Calculated properties

V2MoRe in F-43m (fixed V2MoCr cell) was studied in r2SCAN, where its mean distance to the nearest neighbour equals 2.583 Å and its mean distance from the Re site to its 8 nearest neighbours equals 2.583 Å.
Within rVV10, SnTe2 in R-3m is found to have a density of states within about 0.2 eV of the Fermi level of 0.825 states/eV per atom and a mean Fermi velocity of 5.106 10⁵ m/s.
Within PBEsol, LiCrO2 in P2/c is found to have a mean distance from the Cr site to its 4 nearest neighbours of 1.961 Å.
CdZn3Se3Te in P3m1 was studied in r2SCAN+D4 (remark: doubtful: the gap is so narrow that the bands may be inverted), where its electron effective mass equals 0.10 electron masses.
Within evGW0@r2SCAN, Ag2ZnGeSe2Te2 in C2 is found to have a theoretical smallest direct gap of 0.332 eV.
ZnPb3S3Se in R3m was studied in r2SCAN+rVV10+SOC, where its theoretical smallest direct gap equals 0.771 eV.
Within r2SCAN+D3(BJ), Bi4Se3STe2 in Pm (remark: doubtful) is found to have a hole mass (harmonic mean over directions) of 0.422 m_e.
Mn4Pd3Pt in P4/mmm was studied in r2SCAN (remark: not the ground state), where its formation energy equals -0.54 eV per atom.
Within r2SCAN, TaZnGaGe in I-4m2 is found to have a lowest optical phonon at the zone centre (negative if imaginary) of 53.41 cm⁻¹, a resistivity from phonons at 300 K (in the basal plane) of 41.86 μΩ cm, a resistivity from phonons at 300 K (along c) of 45.08 μΩ cm, an electron-phonon coupling constant λ of 0.561 and an electrons' mean free path at 300 K of 4.480 nm.
MgLaYAl in F-43m was studied in LDA, where its elastic constant C44 equals 53.81 GPa, its Poisson's ratio (Hill average) equals 0.249, its longitudinal speed of sound in a polycrystal equals 4.587 km/s, its transverse speed of sound in a polycrystal equals 2.651 km/s and its elastic Debye temperature equals 299.1 K.
AsF4 in P1 (under 6 GPa pressure) was studied in rVV10, where its longest distance from As to its first shell of neighbours equals 2.087 Å and its change in volume equals -18.73 %.
Within LDA, HfMoSe3Te in P3m1 (remark: doubtful: it includes the strain energy of another functional's geometry) is found to have a formation energy of -0.77 eV per atom.
Within PBEsol, MgYFe4 in F-43m is found to have a density of states within about 0.2 eV of the Fermi level of 1.176 states/eV per atom, a spin polarisation near the Fermi level of -14.16 %, a shear modulus (Hill average) of 65.74 GPa, a Young's modulus (Hill average) of 163.3 GPa, an elastic constant C11 of 178.1 GPa and an elastic constant C12 of 69.18 GPa.
Within PET-MAD-S 1.6 (machine-learned potential), CaAgCuSi2 in I-4m2 is found to have a lowest optical phonon at the zone centre (negative if imaginary) of 102.7 cm⁻¹.
Ti2N2O in I4/mmm (fixed Zr2N2O cell) was studied in r2SCAN, where its mean distance to the nearest neighbour equals 2.040 Å and its mean distance from the Ti site to its 5 nearest neighbours equals 2.122 Å.
Within r2SCAN, MgTlSb in P4/nmm is found to have a volume of 29.7 Å³ per atom.
NiCo4 in I4/m was studied in r2SCAN, where its lattice constant a equals 5.497 Å, its lattice constant c equals 3.539 Å, its density equals 9.143 g/cm³, its mean distance to the nearest neighbour equals 2.453 Å and its mean distance from Ni to its 12 nearest neighbours equals 2.472 Å.
MgZn2Cd2Te5 in P1 was studied in PBEsol, where its electron effective mass equals 0.09 electron masses.
Zn2Hg4STe5 in P3m1 was studied in PBE0, where its theoretical smallest direct gap equals 0.535 eV.
Within r2SCAN, CoAg5 in Cmmm (remark: not the ground state) is found to have a density of 10.02 g/cm³, a mean distance to the nearest neighbour of 2.811 Å, a lattice constant a of 3.932 Å, a lattice constant b of 12.30 Å, a lattice constant c of 4.099 Å and a mean distance from the Ag site to its 12 nearest neighbours of 2.864 Å.
PdNi2Ga in P4/mmm (biaxially strained by -0.8% in the (110) plane) was studied in HSE06 (remark: doubtful: it relaxed to a cell whose proportions differ from the given one's by over 8%), where its volume equals 12.8 Å³ per atom.
Hf6CO2 in P-31m was studied in r2SCAN, where its density equals 13.22 g/cm³, its mean distance to the nearest neighbour equals 2.250 Å, its lattice constant a equals 5.606 Å, its lattice constant c equals 5.144 Å and its mean distance from the Hf site to its 3 nearest neighbours equals 2.271 Å.
tetragonal SrC2 (biaxially strained by -0.5% in the (100) plane) was studied in PET-OMat-S (machine-learned potential), where its energy relative to the unstrained cell equals 0.366 meV/atom and its mean in-plane stress, positive in tension equals -0.650 GPa.
Within PET-OMat-S (machine-learned potential), Sc4TiVNi6 in C2/m (on the lattice of Sc4TiVPd6) is found to have a lowest optical phonon at the zone centre (negative if imaginary) of -65.58 cm⁻¹.
Within HSE12, GaAl4As4Sb in Imm2 (fixed InAl4As4Sb cell) is found to have a theoretical smallest direct gap of 1.925 eV.
Within SevenNet-l3i5 (machine-learned potential), NaLiAu2F8 in C2/m (remark: doubtful: the cell and its end members may not have kept one structure) is found to have an energy of mixing from LiAuF4 and NaAuF4 in the C2/m structure of 4.915 meV/atom.
Within r2SCAN+D3(BJ), Bi2OS2 in P4/nmm (+3% biaxial strain in the (110) plane) is found to have a volume of 22.7 Å³ per atom.
Within r2SCAN, CaInN in P4/nmm is found to have a lattice constant a of 3.658 Å, a lattice constant c of 8.222 Å, a density of 5.097 g/cm³ and a mean distance to the nearest neighbour of 2.171 Å.
Ca2SSe in R3m was studied in PBEsol+D3, where its theoretical band gap equals 2.08 eV.
Within PBEsol+U, M'-type GdTaO4 (applied [010]–[100] shear of +3%) is found to have a magnetic moment of 1.17 μB per atom. As measured, unstrained GdTaO4 (C2/c) has a saturation moment per atom of 1.147 μB (powder, saturating magnetisation at 2 K and 9 T).
Within r2SCAN, Mg3PI3 in Pm is found to have a volume of 34.7 Å³ per atom.
Within LDA (VWN), TePI in P3m1 (remark: doubtful) is found to have an electron effective mass of 0.32 electron masses.